compound, symmetry, system, theory, remark, net magnetization [Bohr magnetons per atom], expt.
KCuVN2, P-4m2, -1.5% biaxial strain in the (001) plane, DFT (PBEsol), doubtful, 0.1, -
1T-CrSe2, -, -, LDA (VWN), -, 0.7, -
CuMn2BiSe4, Cm, +2% uniaxial strain along [010], DFT-LDA, -, 0.0, -
Ba2RuNbO6, Fm-3m, -, DFT-LDA, -, 0.1, -
CrLi5F8, R-3m, -, r2SCAN meta-GGA, -, 0.2, -
GeFe2O4, Fd-3m, +2.4% biaxial strain in the (110) plane, r2SCAN meta-GGA, -, 1.1, -
CrFeSi2, P2_1, under uniaxial strain of -1.5% in the [100] direction, DFT (PBE), -, 0.3, -
FeY2SrO5, P4/mbm, -, r2SCAN meta-GGA, -, 0.4, -
VCuCsN2, P-4m2, -, HSE06 hybrid DFT, doubtful, 0.2, -
MoCrC2, R-3m, -2% (0001) biaxial strain, DFT-LDA, -, 0.4, -
Ni3Sb, R-3m, -, DFT (PBEsol), -, 0.2, -
NbCr2NaO6, R3, -, PBE+U, -, 0.6, -
V2SSe2, P-3m1, under 0.5 GPa, PBE+D3(BJ), -, 0.8, -
VTi3O8, P-4m2, -, DFT (PBE), -, 0.1, -
VNbO4, I4_1md, same cell size and shape as TiVO4, DFT (PBEsol), -, 0.3, -
ZrTiV2O8, C222, "-1.5% uniaxial strain along [100], other dimensions held", r2SCAN meta-GGA, -, 0.2, -
PrKH2, P-3m1, under 1.5 GPa, rev-vdW-DF2+U, -, 0.5, -
Bi2FeMnCa, I-4m2, -, LAK, -, 1.3, -
Ta2Cr3NbC6, Pmmm, "+1.5% uniaxial strain along [010], other dimensions held", LAK, -, 0.6, -
LaYRu6Sn4, P6/mmm, -, vdW-DF2, doubtful, 0.2, -
CoCu2Ag, P-6m2, -, RPBE, -, 0.4, -
MnPTe3, C2/m, "-3% biaxial strain in the (001) plane, other dimensions held", rev-vdW-DF2, -, 0.0, -
ZnCuMgO3, P3m1, same cell size and shape as MgCdZnO3, DFT (PBE), -, 0.1, -
VBiS4, P-6m2, "+2.4% strain along the [1-100] axis, no transverse cell relaxation", PBE+D3(BJ), -, 0.1, -
Bi2MnSe2Te2, -, two-dimensional (2D) nanosheet, WC, -, 0.7, -
tulameenite (CuPt2Fe), -, -, DFT (PBE), not the ground state, 1.0, -
NiP2O6, P-1, -, r2SCAN meta-GGA, -, 0.2, -
Ti2MoHfO8, Cmmm, -, LAK, -, 0.2, -
NdTe, Fm-3m, -, LDA (VWN), -, 1.9, -
MnCoGe, P63/mmc, -1% biaxial strain in the (0001) plane, DFT (PBEsol), -, 0.9, unstrained MnCoGe (P63/mmc): net moment 0.927 μB/atom
Sr2RuNbO6, P4/mmm, -, LAK, -, 0.1, -
VTi2LiF11, C2/m, -, r2SCAN meta-GGA, -, 0.2, -